## Bi1 Cl5 Hg4 S2 (P2_1)
HSE06 results
calculated widest gap near the Fermi level: 3.301 eV
calculated gap between filled and empty levels: 3.301 eV
experimental value: band gap 2.52 eV (powder, diffuse reflectance)

## Mo2 S3 Te1 (Pmc2_1)
TM results
calculated widest gap near the Fermi level: 0.771 eV
calculated gap between filled and empty levels: 0.771 eV

## Ba1 O8 Si2 U1 (Cmcm)
PBEsol+U results
calculated widest gap near the Fermi level: 3.719 eV
calculated gap between filled and empty levels: 3.719 eV

## Ag1 Ga1 S4 Sn1 (I-4)
r2SCAN+rVV10 results
calculated widest gap near the Fermi level: 1.917 eV
calculated gap between filled and empty levels: 1.917 eV

## Hf1 O3 Sr1 (R-3c), niobium substitutional on hafnium, 1 in 6
HSE06 results
calculated widest gap near the Fermi level: 3.305 eV
calculated gap between filled and empty levels: 1.168 eV
net spin moment of the cell: 1 μB
largest spin moment on one atom: 0.537 μB
experimental value: undoped Hf1 O3 Sr1 (cubic perovskite, Pm-3m): band gap 6.1 eV

## M-YTaO4 (C2/c)
r2SCANh results
calculated widest gap near the Fermi level: 5.543 eV
calculated gap between filled and empty levels: 5.543 eV
experimental value: band gap 5.0 eV (transmittance)

## InGa6AlN8 (F-43m), neutral Cu interstitial, 32-atom cell
HSE06 results
calculated widest gap near the Fermi level: 2.264 eV
calculated gap between filled and empty levels: 0.000 eV

## ScGaAlInN4 (Pm), Cd substituting for Sc, 1 in 4
r2SCAN results
calculated widest gap near the Fermi level: 1.575 eV
calculated gap between filled and empty levels: 0.240 eV

## Si2N2O (Cmc21)
HSE06 results
calculated widest gap near the Fermi level: 6.574 eV
calculated gap between filled and empty levels: 6.574 eV

## C1 Ge1 (P-6m2), tin substitutional on germanium (3-fold site), 1 in 16
HSE06 results
calculated widest gap near the Fermi level: 1.193 eV
calculated gap between filled and empty levels: 1.193 eV

## chalcopyrite CuAlSe2, thallium substitutional on aluminum, 1 in 10
HSE06 results
calculated widest gap near the Fermi level: 1.629 eV
calculated gap between filled and empty levels: 1.629 eV
experimental value: undoped CuAlSe2 (I-42d): band gap 2.5 eV (optical absorption and thermoreflectance)

## C1 N2 Ni1 (Cmcm), arsenic substitutional on nitrogen, 1 in 16
HSE06 results
remark: doubtful
calculated widest gap near the Fermi level: 1.757 eV

## As1 B6 P2 Sb3 (P3m1)
HSE06 results
calculated widest gap near the Fermi level: 0.997 eV
calculated gap between filled and empty levels: 0.997 eV

## Al5 As4 Ga2 Sb3 (R3m), neutral antimony vacancy (site 3 of 3), 42-atom cell
HSE12 results
calculated widest gap near the Fermi level: 0.235 eV
calculated gap between filled and empty levels: 0.000 eV
largest spin moment on one atom: 0.104 μB

## ilmenite NiTiO3 (R-3), Y substituting for Ti, 1 in 8
DD-RSH-CAM results
remark: not the ground state
calculated widest gap near the Fermi level: 4.277 eV
calculated gap between filled and empty levels: 0.000 eV
net spin moment of the cell: 15 μB
largest spin moment on one atom: 1.811 μB

## Al4 Ge1 O10 Si1 (Amm2), neutral oxygen vacancy (site 1 of 6), 48-atom cell
Hartree-Fock results
calculated widest gap near the Fermi level: 11.13 eV
calculated gap between filled and empty levels: 11.13 eV

## Mo1 S1 Se7 W3 (Pm), arsenic substitutional on selenium (site 6 of 7), 1 in 14
HSE06 results
calculated widest gap near the Fermi level: 1.087 eV
calculated gap between filled and empty levels: 0.000 eV

## Cd1 Hg1 Te2 (P3_121), indium substitutional on mercury, 1 in 9
TASK results
calculated widest gap near the Fermi level: 1.075 eV
calculated gap between filled and empty levels: 0.000 eV

## Cd3 Mg1 Te4 (Pmm2)
LDA results
calculated widest gap near the Fermi level: 0.802 eV
calculated gap between filled and empty levels: 0.802 eV

## Se1 Sr6 Te5 (C2/m), bismuth substitutional on tellurium (site 1 of 3), 1 in 15
evGW0@r2SCAN results
remark: doubtful
calculated widest gap near the Fermi level: 1.139 eV

## Ag1 Cu1 Ge1 Hg1 S4 (I-4), chlorine substitutional on sulfur, 1 in 16
HSE06 results
calculated widest gap near the Fermi level: 0.864 eV
calculated gap between filled and empty levels: 0.000 eV

## Ge2 In1 K1 O6 (C2/c), phosphorus substitutional on oxygen (site 2 of 3), 1 in 24
r2SCAN results
calculated widest gap near the Fermi level: 1.632 eV
calculated gap between filled and empty levels: 1.632 eV

## Na1 O1 (P6_3/mmc)
DD-r2SCANH results
calculated widest gap near the Fermi level: 6.588 eV
calculated gap between filled and empty levels: 6.588 eV

## Ba1 Cu2 Sb2 Se6 (P-1)
rev-vdW-DF2 results
calculated widest gap near the Fermi level: 0.419 eV
calculated gap between filled and empty levels: 0.419 eV

## Al2 Ga4 N3 P3 (P2), neutral aluminum vacancy (site 2 of 2), 24-atom cell
M11 results
calculated widest gap near the Fermi level: 1.371 eV
calculated gap between filled and empty levels: 0.000 eV

## alpha-Cu3V2O8 (P-1)
GW (G0W0 from r2SCAN) results
calculated widest gap near the Fermi level: 2.522 eV
calculated gap between filled and empty levels: 2.522 eV
experimental value: band gap 2.18 eV (powder, diffuse reflectance)

## epsilon-FeSi
MN15 results
calculated widest gap near the Fermi level: 3.050 eV
calculated gap between filled and empty levels: 3.050 eV
experimental value: band gap 0.05 eV (B20 (ε))

## Al1 In5 P4 Sb2 (Pmm2), neutral antisite phosphorus on the indium sublattice (next to 2 P and 2 Sb), 24-atom cell
DD-r2SCANH results
calculated widest gap near the Fermi level: 0.581 eV
calculated gap between filled and empty levels: 0.581 eV
net spin moment of the cell: 0.000 μB
largest spin moment on one atom: 0.000 μB

## As2 B4 P1 Sb1 (R3m), neutral arsenic vacancy (site 1 of 2), 32-atom cell
GW (G0W0 from r2SCAN) results
remark: doubtful: the cell, or its vacuum, may be too small for this result
calculated widest gap near the Fermi level: 1.254 eV
calculated gap between filled and empty levels: 1.254 eV

## Cl4 Fr2 Mn1 (I4/mmm), sulfur substitutional on chlorine (next to 1 Mn), 1 in 16
r2SCAN+rVV10 results
calculated widest gap near the Fermi level: 2.001 eV
calculated gap between filled and empty levels: 0.550 eV

## Ag2 I4 Zn1 (Pmn2_1), mercury substitutional on zinc, 1 in 4
HSE12 results
calculated widest gap near the Fermi level: 3.215 eV
calculated gap between filled and empty levels: 3.215 eV

## Al2 Te4 Zn1 (I-4), mercury substitutional on zinc, 1 in 5
HSE06 results
calculated widest gap near the Fermi level: 2.407 eV
calculated gap between filled and empty levels: 2.407 eV